DFT results

formula; symmetry; case; theory; average volume per atom [Å^3/atom]; experiment
L10 titanium aluminide; -; under biaxial strain of +3% in the (001) plane; PBE; 16.6; -
GaAlP2; P-4m2; -; optB88-vdW; 21.3; -
antiperovskite AlTi3C; -; -; LAK; 14.9; -
rock salt sodium fluoride; -; at a pressure of 4.5 GPa; r2SCAN+rVV10; 11.1; NaF (Fm-3m) at ambient pressure: volume = 12.44 Å³/atom (303 K, diffraction)
zinc blende boron phosphide; -; -; TPSS; 11.7; volume = 11.77 Å³/atom (diffraction)
cubic AlMoWTa; F-43m; -; SevenNet-l3i5 (machine-learned potential); 16.0; -
AlBP2; R3m; -1.5% biaxial strain in the (11-20) plane; PBEsol; 15.5; -
tetragonal Al3Cu; I4/mmm; -; EAM (force field); 15.6; -
tetragonal ordered Sc0.5Al0.5N; P-4m2; under biaxial strain of -1% in the (001) plane; PBEsol; 12.2; -
tetragonal ordered Sn0.25Si0.75; P-4m2; -2.4% uniaxial deformation along [100]; r2SCAN; 23.1; -
SrGaSiH; P3m1; +2% biaxial strain in the (0001) plane; PBE; 19.7; unstrained SrGaSiH (P3m1): volume = 19.00 Å³/atom (diffraction)
trigonal ordered Ga0.5Al0.5N; P3m1; -; PET-MAD-S 1.6 (machine-learned potential); 10.9; -